First-principles data

MgNi2Si3 (I4/mmm)
functional: PET-OMat-S (machine-learned potential)
volume per atom: 14.3 Å^3/atom

Fe5Sn (P-3m1), -4.5% biaxial strain in the (0001) plane, other dimensions held
functional: PBEsol
average nearest-neighbour interatomic distance: 2.381 Å
minimum first-shell distance around Fe: 2.347 Å
first-shell Fe bond distance (max.): 2.838 Å

CuAuSn (I4/mmm)
functional: r2SCAN+SOC
volume per atom: 18.0 Å^3/atom

Re2MoTe6 (C2/m), at 2 GPa
functional: r2SCAN+rVV10
unit-cell parameter a: 17.10 Å
lattice constant b: 3.418 Å
length of lattice vector c: 7.988 Å
volumetric mass density: 9.500 g/cm3
average nearest-neighbour interatomic distance: 2.652 Å
minimum first-shell distance around Mo: 2.739 Å

CuHg2GaSe3S (Cc)
functional: LDA
remark: doubtful: it includes the strain energy of another functional's geometry
energy relative to the Cm ordering with 67% unlike pairs: -1.770 meV atom⁻¹

Pd3In2 (P-3m1)
functional: PBEsol
ΔEf: -0.37 eV/atom

In7P2As4Sb (R3m), at 4 GPa
functional: r2SCAN
unit-cell parameter a: 4.235 Å
length of lattice vector c: 72.83 Å
volumetric mass density: 5.669 g/cm3
average nearest-neighbour interatomic distance: 2.572 Å
minimum first-shell distance around Sb: 2.699 Å
first-shell Sb bond distance (max.): 2.767 Å

LaBiO2 (R-3m)
functional: vdW-DF-C09
volume per atom: 21.0 Å^3/atom

Re3Ge (I4/mmm)
functional: r2SCAN
ΔEf: 0.40 eV/atom

MgNi2 (Fd-3m)
functional: LDA
volume per atom: 12.2 Å^3/atom
observed: MgNi2 (P63/mmc): volume = 13.29 Å³/atom (diffraction)

ordered TaSe4I0.5Cl0.5 (P1)
functional: HSE06+D3(BJ)
remark: doubtful: the cells may differ in a second way, such as a distortion that only some of them made, so their differences needn't come from the stated change
theoretical lowest direct band-gap energy E_dir: 0.491 eV

SbGaSeTe2 (R3m), at 2 GPa
functional: r2SCAN+D3(BJ)
D(E) averaged from about 0.2 eV below to about 0.2 eV above EF: 0.132 states/eV per atom

UCo2Ge2 (I4/mmm)
functional: r2SCAN
remark: doubtful
volume per atom: 16.0 Å^3/atom
observed: volume = 15.81 Å³/atom (diffraction)

Cu8FeCo (Cmmm)
functional: MACE-MPA-0 (machine-learned potential)
ΔEf: 0.05 eV/atom

Na2SnBr4 (Cmmm)
functional: r2SCAN
volume per atom: 30.8 Å^3/atom

Y3Rh2PdIn3 (P-62m)
functional: r2SCAN+rVV10
theoretical electronic band gap: 0.00 eV

Ca3Cr2O7 (I4/mmm)
functional: r2SCAN+rVV10
remark: not the ground state
net magnetization: 0.33 μB per atom

SrCuO6I (P-31c)
functional: mBEEF
theoretical electronic band gap: 0.00 eV

ordered Al0.5In0.5TaO4 (Cm)
functional: HSE06
volume per atom: 13.0 Å^3/atom

ZrTiPd2Si2 (R3m), +2.4% biaxial strain in the (11-20) plane
functional: r2SCAN-L
hole effective mass (harmonic mean over directions): 0.709 mₑ
median photon energy hν for optical transitions: 2.493 eV
E_strain: 14.30 meV atom⁻¹
half-trace of the in-plane stress tensor (compression negative): 5.262 GPa

ordered Ta1.5Nb0.5W (Cmmm)
functional: BEEF-vdW
D(E) averaged from about 0.4 eV below to about 0.4 eV above EF: 0.964 states/eV per atom

ordered Si0.5Ge0.5 (P3m1)
functional: revTPSS
average electron effective mass: 0.27 mₑ

BaLiPt (P4/nmm)
functional: PBEsol
volumetric mass density: 8.008 g/cm3
average nearest-neighbour interatomic distance: 2.877 Å
length of lattice vector c: 7.478 Å
avg. NN distance at the Li site (4 neighbors): 2.728 Å

B3AsSb2 (Cm)
functional: PBEsol
average B-site bond length (first coordination sphere): 2.651 Å